First-principles data

low quartz (silicon dioxide) was studied in rigid-ion Morse (force field), where its shear modulus (Hill average) equals 40.71 GPa, its Young's modulus (Hill average) equals 89.98 GPa, its elastic constant C11 equals 86.56 GPa, its elastic constant C12 equals 8.80 GPa, its elastic constant C13 equals 11.73 GPa and its elastic constant C33 equals 106.2 GPa. As measured, it has a shear modulus of 29.47 GPa (quartz, single crystal, AT-cut plate, thickness-shear mode), a Young's modulus of 76 GPa (quartz, single crystal, whisker, tensile along whisker axis), a C11 of 86.8 GPa (experiment quoted from Kushibiki et al.), a C12 of 6.98 GPa (α-quartz, single crystal), a C13 of 11.93 GPa (α-quartz) and a C33 of 107.2 GPa (alpha quartz, single crystal). A neutral Ir vacancy (next to 6 La and 3 Sb) in LaIrSb (P31m) (27-atom cell, from the pure elements) was studied in r2SCAN meta-GGA, where its formation energy equals 0.38 eV. Within HSE06 hybrid DFT, the (100) surface plane of Pt₅Ge₂ (#15) (10.7 Å thick film) is found to have a calculated band gap of 0.00 eV. Within r2SCAN meta-GGA, HfNb₂P (#63) is found to have a density of states within about 0.4 eV of the Fermi level of 0.457 states/eV per atom. Within r2SCAN+SOC, the point defect Bi_Y (next to 5 P and 1 Se) in Y₄P₃Se (#139) (1 out of 16) is found to have a substitution energy of 5.01 eV. La substituting for Sr in SrPt2Si (P3212) (1 in 9) was studied in r2SCAN+SOC (remark: doubtful: it includes the strain energy of another functional's geometry), where its substitution energy equals -0.67 eV. Within HSE06 hybrid DFT, the (010) surface plane of WAlO₄ (#65) (13.3 Å thick film) is found to have a density of states within about 0.2 eV of the Fermi level of 0.105 states/eV per atom. ordered Rb₀.₅Li₀.₅HBr₂ (#23) was studied in DFT (PBEsol), where its density equals 3.237 g/cm³, its mean distance to the nearest neighbour equals 2.041 Å, its lattice constant a equals 6.059 Å, its lattice constant b equals 8.004 Å, its lattice constant c equals 8.759 Å and its mean distance from Br to its nearest neighbour equals 1.714 Å. SrSm2Al2O7 (I4/mmm) was studied in r2SCAN meta-GGA, where its largest spin moment on one atom equals 4.969 μB. The point defect Ag_Mg in MgSc₂Au (#123) (1 out of 8) was studied in HSE06 hybrid DFT, where its substitution energy equals -0.35 eV. Rb₂AsOF₅ (#107) was studied in HSE06 hybrid DFT, where its calculated widest gap near the Fermi level equals 5.502 eV and its calculated gap between filled and empty levels equals 5.502 eV. Within PBEsol+SOC, ErCo₂Si₂ (#139) is found to have a density of states within about 0.2 eV of the Fermi level of 1.397 states/eV per atom, a largest spin moment on one atom of 2.441 μB and a largest orbital moment on one atom, in size of 3.190 μB.